Calculated properties

Formula & Symmetry & Case & Functional & V/N [A^3/atom] & experiment \\
\hline
KPtBi₂ & R3m & - & r2SCAN & 31.4 & - \\
Ag6Ga5 & Cm & - & r2SCAN & 17.2 & - \\
Zr2Ir6B & Fm-3m & - & r2SCAN & 14.6 & - \\
BaIn₂Ge₂ & P3̄m1 & - & r2SCAN & 28.5 & - \\
AgAl₃As₂Te₂ & P4̄m2 & - & r2SCAN+rVV10 & 26.3 & - \\
Lu₃Os₄Si₁₃ & Pm3̄n & - & r2SCAN & 16.6 & - \\
half-Heusler YNiBi & - & - & r2SCAN & 22.4 & - \\
CaLaFeSbO₆ & P1 & - & r2SCAN+U & 12.7 & - \\
MnCo₃Si₄ & R3 & - & r2SCAN & 10.8 & - \\
Gd₃MoO₇ & P2₁2₁2₁ & - & r2SCAN+U & 13.4 & - \\
CuNbO3 & C2/m & - & r2SCAN+U & 13.8 & volume 13.54 Å³/atom (diffraction) \\
Th2B2C3 & C2/m & - & r2SCAN & 13.7 & - \\
KNdPdO₃ & C2/m & - & r2SCAN+U+rVV10 & 15.3 & volume 15.45 Å³/atom (294 K, diffraction) \\
AgZn₂AlTe₄ & I4̄2m & - & r2SCAN+rVV10 & 29.2 & - \\
TcRh3 & P63/mmc & - & r2SCAN & 13.8 & - \\
ScTi₂Ga₄ & I4/mmm & NSP calculation & r2SCAN & 16.7 & - \\
Sr₆Ga₃O & Cmc2₁ & - & r2SCAN & 34.9 & - \\
Li₃TlCl₆ & R3 & - & r2SCAN & 21.2 & - \\
zinc-blende cadmium(II) selenide & - & - & r2SCAN & 28.8 & CdSe (P63mc): volume 28.05 Å³/atom (diffraction) \\
Sr₂CoRuO₆ & C2/m & - & r2SCAN & 11.9 & - \\
Pd₆Zn₂B & Fm3̄m & - & r2SCAN & 14.0 & - \\
Ca₂PbSnTe₄ & R3̄m & - & HSE06 & 33.3 & - \\
CrMn₃ & Cm & - & r2SCAN & 14.7 & - \\
BaBiF₅ & C2/c & - & r2SCAN+rVV10 & 15.6 & - \\